Calculated properties

## MgZnO2 (space group Pmmm)
PBE+D3(BJ) results
theoretical band gap: 2.14 eV
experiment: MgZnO2 (alloy, P63mc): band gap 4.5 eV (film)